## C15 ZrFe2 (space group Fd-3m)
RPBE results
cell volume per atom: 14.9 Å3/atom
experiment: volume 14.83 Å³/atom (diffraction)

## β-NaFeO2-type GaLiSe₂
r²SCAN results
atomization energy per atom: 3.42 eV atom⁻¹